Simulation summary

Formula & Symmetry & Functional & Remark & Result & lab value \\
\hline
hexagonal Sc$_{5}$Pb$_{3}$ & P6$_{3}$/mcm, no. 193 & hybrid DFT (HSE06) & - & heat of formation -0.57 eV atom⁻¹ & formation enthalpy = -490 kJ/mol (give or take 0.03, by direct synthesis calorimetry) \\
hcp Y & P63/mmc & DFT (LDA) & - & elastic stiffness c33 88.9 GPa; elastic stiffness c44 25.0 GPa; elastic stiffness c66 25.2 GPa & C33 = 76.9 GPa, C44 = 24.7 GPa (α, hcp, single crystal), C66 = 24.7 GPa (hexagonal, single crystal, 298 K) \\
perovskite KCoF$_{3}$ & - & r2SCAN+D4, with PBEsol+U's ε∞ & - & ε(0) 7.2 & static permittivity = 7.04 (capacitance at 100 kHz) \\
monoclinic B$_{4}$C & Cm, no. 8 & r2SCAN, at 300 K with vibrations & - & atomic volume 7.3 Å³ per atom & - \\
monoclinic K$_{3}$Nb$_{2}$AsSe$_{11}$ & Cc, no. 9 & DFT-PBEsol & - & a-axis lattice constant 14.793 Å; b-axis length 12.964 Å; cell length c 9.754 Å; crystallographic angle β 99.17 ° & - \\
lacunar spinel GaMo$_{4}$S$_{8}$ & F$\bar{4}$3m, no. 216 & hybrid DFT (HSE06) & - & theoretical smallest direct gap 0.87 eV & - \\
B2 GdRh & - & PBE+D3 & - & atomic volume 19.9 Å³ per atom & volume = 20.27 Å³/atom (diffraction) \\
rock-salt AgCl & Fm$\bar{3}$m, no. 225 & HSE06+D3 & - & a-axis lattice constant 5.491 Å & a = 5.556 Å (rock salt) \\
PbCu2O2 & C2/c & BEEF-vdW & - & a-axis lattice constant 8.356 Å; b-axis length 8.580 Å; cell length c 6.142 Å; crystallographic angle β 132.07 ° & a = 8.223, b = 8.289, c = 6.015 Å (diffraction, on the paper's own axes) \\
6H-B phase of Ba$_{3}$NiSb$_{2}$O$_{9}$ & - & BLYP & in its own antiferromagnetic order & magnetic moment per atom 0.00 μB/atom & - \\
monoclinic K$_{3}$Cr$_{2}$P$_{3}$S$_{12}$ & P2$_{1}$/c, no. 14 & PBE0 & it relaxed far from the starting structure & theoretical smallest direct gap 3.84 eV & - \\
orthorhombic BaMgF$_{4}$ & Cmc2$_{1}$, no. 36 & vdW-DF2 & - & polycrystalline shear modulus G 30.0 GPa; Young's modulus (isotropic average) 76.7 GPa; ν$_{iso}$ 0.279; elastic stiffness c11 124 GPa; elastic stiffness c12 34.3 GPa; elastic stiffness c13 62.4 GPa & shear modulus = 33.18 GPa (orthorhombic, 293 K, Hill average of measured single-crystal constants, ultrasonic pulse), Poisson's ratio = 0.269 (orthorhombic, 293 K, Hill average of single-crystal constants, ultrasonic pulse) \\
hexagonal PtPb & P6$_{3}$/mmc, no. 194 & DFT (r2SCAN) & - & atomic volume 22.4 Å³ per atom & volume = 21.49 Å³/atom (diffraction) \\
tetragonal CaC$_{2}$ & I4/mmm, no. 139 & MS2 & - & heat of formation -0.04 eV atom⁻¹ & formation enthalpy = -59.8 kJ/mol (C11, 298 K) \\
monoclinic CaCuP$_{2}$O$_{7}$ & P2$_{1}$/c, no. 14 & RPBE & - & ε(0) 9.8 & static permittivity = 9.8 (monoclinic, ceramic, LCR meter) \\
hcp Co & P6$_{3}$/mmc, no. 194 & optB88-vdW & - & magnetic moment per atom 1.58 μB/atom & saturation moment per atom = 1.72 μB (bulk) \\
NaCl-type RbBr & - & DFT-PBEsol & - & longitudinal sound velocity 2.60 km/s; transverse speed of sound 1.42 km/s; characteristic Debye temperature Θ 132 K & longitudinal speed of sound = 2.587 km/s (NaCl structure, polycrystal, derived from elastic constants and density, VRH average), transverse speed of sound = 1.37 km/s (B1, polycrystal), Debye temperature = 130 K (measured at about half the Debye temperature) \\
orthorhombic BaZn$_{2}$As$_{2}$ & - & B3LYP & - & theoretical smallest direct gap 1.28 eV & - \\
tetragonal spinel LiZnNbO$_{4}$ & P4$_{3}$22, no. 95 & DFT (LDA) & - & ε(0) 16.2 & static permittivity = 15.6 (powder, microwave dielectric measurement) \\
double perovskite Ba$_{2}$YbTaO$_{6}$ & - & r2SCANh & - & heat of formation -3.44 eV atom⁻¹ & - \\
L12 TiRh$_{3}$ & - & r2SCAN+rVV10 & - & cohesive energy 6.27 eV atom⁻¹ & - \\
orthorhombic Ba$_{3}$P$_{3}$O$_{10}$Cl & Pca2$_{1}$, no. 29 & r2SCAN0 & - & theoretical smallest direct gap 8.18 eV & - \\
Mn7SiO12 & I41/acd & PBE0 & - & polycrystalline shear modulus G 77.0 GPa; Young's modulus (isotropic average) 204 GPa; ν$_{iso}$ 0.323; elastic stiffness c11 287 GPa; elastic stiffness c12 135 GPa; elastic stiffness c13 140 GPa & - \\
hexagonal YbAgGe & P$\bar{6}$2m, no. 189 & SCAN & - & polycrystalline shear modulus G 37.8 GPa; Young's modulus (isotropic average) 98.2 GPa; ν$_{iso}$ 0.297; elastic stiffness c11 120 GPa; elastic stiffness c12 51.3 GPa; elastic stiffness c13 67.6 GPa & C11 = 61.8 GPa (ZrNiAl type, single crystal, 4.2 K, ultrasonic phase comparison) \\